First-principles data

Task: estimate the HISS result for orthorhombic Zn5Hf (space group Cmmm, no. 65) (remark: without LO-TO splitting).
Answer: top optical phonon 200 cm-1

Task: estimate the HISS result for Ti2Rh (space group I4/mmm) (-3.6% biaxial strain in the (001) plane) (remark: without LO-TO splitting).
Answer: top optical phonon 380 cm-1

Q: What does PET-MAD-S 1.6+D3(BJ) (machine-learned potential) give for tetragonal MoSrSe4 (space group I41/a, no. 88) (remark: without LO-TO splitting)?
A: The top optical phonon is 356 cm-1.

Task: estimate the HSE06 result for Ga2AlBN4 (space group P-42m) (remark: without LO-TO splitting).
Answer: top optical phonon 775 cm-1

Task: estimate the PET-OMat-S (machine-learned potential) result for cubic AlNiRuNb (space group F-43m, no. 216) (remark: without LO-TO splitting).
Answer: top optical phonon 284 cm-1

Q: What does r²SCAN give for WNb5 (space group Cmmm) (remark: without LO-TO splitting)?
A: The top optical phonon is 207 cm-1.

Task: estimate the SevenNet-0 (machine-learned potential) result for MgSc2CSn (space group P4/mmm) (remark: without LO-TO splitting).
Answer: top optical phonon 416 cm-1

Q: What does r²SCAN give for rhombohedral In2Sc2YN5 (space group R-3m, no. 166) (-2.25% isotropic strain within the (0001) plane) (remark: without LO-TO splitting)?
A: The top optical phonon is 649 cm-1.

Q: What does PBEsol give for trigonal TiBaP2O8 (space group P-3m1, no. 164) (remark: without LO-TO splitting)?
A: The top optical phonon is 1175 cm-1.

Task: estimate the PBEsol result for Zr2In2N (space group R-3m) (remark: without LO-TO splitting).
Answer: top optical phonon 530 cm-1

Q: What does HSE06 give for thortveitite-type Co2As2O7 (under 15 GPa) (remark: doubtful: the cells may be in different spin or electronic states, so their differences needn't come from the stated change; without LO-TO splitting)?
A: The top optical phonon is 1095 cm-1.

In the lab, SnS2 (P-3m1) shows a highest zone-centre phonon of 339 cm⁻¹ (single crystal, room-temperature far-infrared reflectivity).
Q: What does vdW-DF2 give for orthorhombic SnS2 (space group Pnnm, no. 58) (remark: without LO-TO splitting)?
A: The top optical phonon is 408 cm-1.